Simulation summary

Within GGA-PBEsol, CdHgSTe (R3m, #160) is found to have an incompressibility of 48 GPa.

barium metal-I was studied in PET-MAD-S 1.6 (machine-learned potential), where its incompressibility equals 9 GPa. Measurements on it find a bulk modulus of 9.3 GPa (quoted experiment).

CsRbHfCl6 (cesium rubidium hafnium chloride) (F-43m, #216) was studied in GGA-PBE, where its incompressibility equals 9 GPa.

In3GaP4 (indium gallium phosphide) (P-43m, #215) was studied in GGA-PBEsol, where its incompressibility equals 70 GPa.